First-principles data

formula & space group & case & lab value & method & remark & result \\
\hline
Pt$_3$Se$_4$Te$_2$ & P3m1 & I substitutional on Te (site 1 of 2), 1 in 8 & - & DFT-PBE & doubtful: it includes the strain energy of another functional's geometry & substitutional energy 0.89 eV \\
MoSSe & P$\bar{3}$m1 & sheet, 3 layers & - & r2SCAN+D3(BJ) & - & cleavage energy E$_{cl}$ 0.47 J/m² \\
MnBe$_3$ & Pm$\bar{3}$m & (111)-oriented surface, 9.3 Å film & - & DFT-PBEsol & - & work function 5.32 eV \\
Ru$_3$Ta & Pm$\bar{3}$m & neutral Ta antisite on the Ru site, 32-atom cell & - & DFT-PBE & - & DOS near E$_F$ (about ±0.4 eV) 1.079 states/eV per atom \\
SnSb$_2$Te$_4$ & R$\bar{3}$m & neutral missing Sn atom, 28-atom cell, from the pure elements & - & rev-vdW-DF2 & - & ΔE$_f$ 1.13 eV \\
SnPb$_2$Se$_2$Te & Imm2 & - & - & DFT-PBEsol & doubtful: the gap is so narrow that the bands may be crossed or inverted & theoretical electronic band gap 0.10 eV \\
LiNaS$_2$ & P3m1 & neutral missing Li atom (site 2 of 4), 48-atom cell, from the pure elements & - & MACE-MPA-0 (machine-learned potential) & - & ΔE$_f$ 1.88 eV \\
rhombohedral molybdenum(IV) sulfide & - & sheet, 1 layer & - & PBE+D2 & - & theoretical electronic band gap 1.79 eV \\
CoPdO$_2$ delafossite & - & Fe substitutional on Co, 25% Fe & - & PW91 & - & DOS near E$_F$ (about ±0.4 eV) 0.441 states/eV per atom; electron spin polarization in an energy window around E$_F$ -41.64 %; largest on-site spin moment 1.015 Bohr magnetons \\
BiNaSe$_2$ & R3m & (11$\bar{2}$0)-oriented surface, 7.4 Å film & - & DFT-PBE & - & conduction band minimum below the vacuum level 3.60 eV \\
D019 GaFe$_3$ & - & Al substitutional on Ga, 1 in 6 & - & MACE-MPA-0 (machine-learned potential) & - & substitutional energy -0.29 eV \\
Zn$_2$PBr & P3m1 & - & - & SevenNet-l3i5+D3(BJ) (machine-learned potential) & without LO-TO splitting & ω$_{max}$(Γ) 348 cm^-1 \\
GaAlPAs & Cm & - & - & GFN1-xTB (tight binding) & - & average volume per atom 22.2 Å3/atom \\
tetragonal plumbous oxide & - & - & bulk modulus 23.1 GPa (powder, high-pressure X-ray diffraction) & DFT (LDA) & - & compression modulus 38 GPa \\
Zn$_2$MnCa & P4/nmm & - & - & DFT (LDA) & - & DOS near E$_F$ (about ±0.2 eV) 0.747 states/eV per atom; electron spin polarization in an energy window around E$_F$ -49.42 %; largest on-site spin moment 3.038 Bohr magnetons \\
B3 aluminium antimonide & - & (110)-oriented surface, 13.1 Å film & bulk AlSb (F-43m): band gap 1.63 eV (300 K) & DFT-PBEsol & - & theoretical electronic band gap 0.58 eV \\
hcp lutecium & - & (11$\bar{2}$0)-oriented surface, 8.8 Å film & Lu (hcp, P63/mmc): work function 3.3 eV & DFT-PBE & - & work function 3.10 eV \\
CrAuO$_2$ & R$\bar{3}$m & neutral Cr antisite on the Au site, 28-atom cell & - & revPBE & - & theoretical energy separation between the highest filled and lowest empty states 0.173 eV \\
rock salt lead monoselenide & - & (110)-oriented surface, 15.4 Å film & bulk PbSe (Fm-3m): band gap 0.26 eV (295 K, optical absorption edge) & SCAN & - & theoretical electronic band gap 0.43 eV \\
beta-TaNO & - & (001)-oriented surface, 5.1 Å film & - & DFT-PBE & doubtful: it includes the strain energy of another functional's geometry & surface formation energy 1.32 J/m² \\
TiSnS4 & - & (110) film, about 8 Å thick (on the ordered crystal's own axes), with Se for the outermost S & - & DFT (LDA) & - & conduction band minimum below the vacuum level 5.67 eV \\
MoWS$_2$Se$_2$ & P$\bar{6}$m2 & As substitutional on S, under +1.5% of biaxial strain in the (0001) plane (on the ordered crystal's own axes), 25% As & - & PBE+D3(BJ) & - & theoretical energy separation between the highest filled and lowest empty states 0.000 eV \\
titanium(IV) oxide-II & Pbcn & - & a = 4.531, b = 5.501, c = 4.906 Å (powder, on the paper's own axes) & DFT-r2SCAN & - & lattice parameter a 4.550 angstrom; unit cell dimension b 5.515 angstrom; cell parameter along the c axis 4.909 angstrom \\
ordered Mg$_{0.5}$Hg$_{0.5}$B$_{2}$C$_{2}$ & P2/m & neutral C vacancy (VC) (site 1 of 2), 40-atom cell & - & DFT-PBE & - & average displacement of first-nearest-neighbor atoms away from the defect site 0.505 angstrom; largest displacement magnitude among host-lattice atoms 0.802 angstrom \\